Within DFT-PBEsol, HgSnSeTe [P4/mmm, No. 123] (using the PbSnSeTe cell parameters) is found to have a calculated electronic band gap of 0.00 eV.

cubic KTO ((001) plane strained biaxially by -0.8%) was studied in revPBE, where its calculated smallest direct gap equals 2.870 eV. Experimentally, unstrained KTaO3 (Pm-3m) has a smallest direct gap of 4.15 eV (295 K, spectroscopic ellipsometry).

MnFePt6 [P4/mmm] (+1.5% uniaxial strain along [110]) was studied in PET-OMat-S (machine-learned potential), where its energy relative to the unstrained structure equals 2.028 meV per atom and its uniaxial stress (tension positive) equals 2.814 GPa.

Within DFT-PBE, HgZnSeTe [Pmm2, No. 25] (remark: without LO-TO splitting) is found to have a highest Γ-point phonon frequency of 171 cm-1.

A two-dimensional crystal of BiInS3 was studied in SevenNet-0 (machine-learned potential), where its average two-dimensional elastic modulus E2D equals 46.83 N/m.

Within DFT-r2SCAN, TiTaSi4 [F222] (-2% biaxial strain in the (010) plane) is found to have a mean density of states in a window of roughly ±0.2 eV centred on EF of 0.242 states/eV per atom and an average in-plane normal stress (+ tensile, − compressive) of -11.23 GPa.

Co2Cu [I4/mmm, No. 139] was studied in WC, where its magnetic moment equals 1.05 μB/atom.

Ni9GaAl2 [P4/mmm] was studied in DFT (LDA), where its formation energy from the elements equals -0.43 eV atom⁻¹.

Within DFT-PBEsol, BC2As [Pmm2] (+1% biaxial strain in the (100) plane) (remark: without LO-TO splitting) is found to have a highest Γ-point phonon frequency of 932 cm-1.

Within PBE+U, KZnVF6 [Imma] is found to have a lattice parameter a of 7.266 Å, a cell length b of 7.587 Å and a c-axis lattice parameter of 10.61 Å.

Ge3Si3N8 [C2, No. 5] was studied in DFT (LDA) (remark: doubtful: it includes the strain energy of another functional's geometry), where its formation energy from the elements equals -0.90 eV atom⁻¹.

Within r²SCANh, MgAgAs-type TiPtGe (+2.4% axial strain in the [001] direction) is found to have a calculated electronic band gap of 1.55 eV.

zirconium trisulfide [P21/m, No. 11] ((001) plane strained biaxially by -1%) was studied in MACE-MPA-0+D3(BJ) (machine-learned potential), where its energy relative to the unstrained structure equals 1.756 meV per atom and its average in-plane normal stress (+ tensile, − compressive) equals -1.377 GPa.

Within DFT-r2SCAN, tantalum phosphide [I41md, No. 109] (remark: without LO-TO splitting) is found to have a highest Γ-point phonon frequency of 411 cm-1. Experiment gives it a highest zone-centre phonon of 410.9 cm⁻¹ (non-centrosymmetric body-centred tetragonal (NbAs type), single crystal, 300 K, polarized micro-Raman).

Within DFT-PBE, YSc2GaN4 [Cm, No. 8] (using the YSc2InN4 cell parameters) is found to have a directional harmonic mean hole mass ⟨1/mh*⟩⁻¹ of 0.682 mₑ.

NaLiHg [P-6m2, No. 187] (using the NaAuHg cell parameters) was studied in RPBE, where its Debye temperature derived from elastic moduli equals 149.1 K.

PtPdAu2 [P2/m, No. 10] was studied in SevenNet-0 (machine-learned potential), where its softest optical mode frequency at q = 0 (negative if unstable) equals 40.48 cm-1.

Within DFT-PBEsol, WNb2CN2 [Immm, No. 71] is found to have a mean density of states in a window of roughly ±0.2 eV centred on EF of 0.492 states/eV per atom.

Within DFT (LDA), Mn4Co4CN [P4/mmm, No. 123] is found to have a DOS at the Fermi level of 1.240 states/eV per atom, a spin polarisation near the Fermi level of -20.07 % and a largest atomic spin magnetic moment of 1.302 μB.

Y2Sc3N5 [C2/m] (+0.8% uniaxial strain along [100]) was studied in MACE-MPA-0 (machine-learned potential), where its mean atomic volume equals 13.0 Å^3/atom.

Within DFT (LDA), SiGe [R-3m] is found to have a D_calc of 4.004 g/cm³, an average nearest-neighbour interatomic distance of 2.360 Å, a lattice parameter a of 3.897 Å, a c-axis lattice parameter of 19.06 Å and a Ge-site bond length averaged over the 4 nearest neighbours of 2.398 Å.

Within PBE+D3, Bi4P [I4/mmm] is found to have a mean atomic volume of 28.1 Å^3/atom.

TaNbCN [P-6m2, No. 187] was studied in DFT-PBEsol, where its mean atomic volume equals 10.9 Å^3/atom.

Within AM05, LaYAl2O6 [Imm2, No. 44] is found to have a CBM effective mass of 0.80 mₑ.

Within SCAN, SrAl2ZrO6 [P4/mmm, No. 123] is found to have a B0 of 220 GPa.

Within WC, PbSrNb2O6 [P4/mmm, No. 123] is found to have a mean density of states in a window of roughly ±0.2 eV centred on EF of 0.310 states/eV per atom.

FeAlO3 [R32, No. 155] (P = 2 GPa) was studied in DFT-PBEsol, where its softest optical mode frequency at q = 0 (negative if unstable) equals 212.7 cm-1.

Ga3AlAs4 [Cm, No. 8] (+3% axial strain in the [001] direction) was studied in DFT-PBEsol, where its directional harmonic mean hole mass ⟨1/mh*⟩⁻¹ equals 0.212 mₑ, its energy relative to the unstrained structure equals 5.689 meV per atom and its uniaxial stress (tension positive) equals 2.708 GPa.

ZnTiIr2 [Fm-3m] was studied in PET-OMAD-S (machine-learned potential), where its formation energy from the elements equals -0.69 eV atom⁻¹.

Within DFT-PBE, CoNi3B2 [Fmm2, No. 42] ((001) plane strained biaxially by +0.75%) is found to have a lattice parameter a of 4.267 Å, a cell length b of 7.090 Å, a c-axis lattice parameter of 7.004 Å, a D_calc of 8.044 g/cm³, an average nearest-neighbour interatomic distance of 2.129 Å and a min. B–1NN distance of 2.121 Å.

LiBiCl6 [R-3, No. 148] (uniaxially strained by +2% along [0001], zero transverse strain) was studied in DFT-PBEsol (remark: without LO-TO splitting), where its highest Γ-point phonon frequency equals 265 cm-1.

Within PBE+D3, α-germanium nitride is found to have a calculated electronic band gap of 1.96 eV.